Simulation summary

HSE06 hybrid DFT gives tetragonal Lu₂CrO₆ (I4̄2m, #121) (+1.5% shear, axes [110] and [001]) a computed band-gap energy of 3.6 eV. HSE12s+SOC gives hexagonal ZrTa₂C (P6₃/mmc, #194) (cell parameters taken from ZrW₂C) a computed band-gap energy of 0.0 eV. HSE06 hybrid DFT predicts that C54-TiSi₂ (biaxially strained by +0.8% in the (100) plane) has a computed band-gap energy of 0.0 eV. Measurements on unstrained TiSi2 (Fddd) find a band gap of 0 eV (a metal, no gap). PBEsol+SOC gives tetragonal ZrPd (P4/nmm, #129) (cell parameters taken from TaPd) a computed band-gap energy of 0.0 eV. DFT (PBEsol) gives cubic PdIn (Pm3̄m, #221) (biaxially strained by -1% in the (111) plane) a computed band-gap energy of 0.0 eV. Experimentally, unstrained PdIn (B2, Pm-3m) has a band gap of 0 eV (a metal, no gap). HISS gives orthorhombic Zr₅Te (Cmmm, #65) (external pressure of 8 GPa) a computed band-gap energy of 0.0 eV. HSE06 hybrid DFT gives cubic SiC₂N₄ (Pn3̄m, #224) (external pressure of 2 GPa) a computed band-gap energy of 5.6 eV. r2SCAN meta-GGA gives monoclinic K₂HfCl₂Br₄ (C2/m, #12) a computed band-gap energy of 3.7 eV.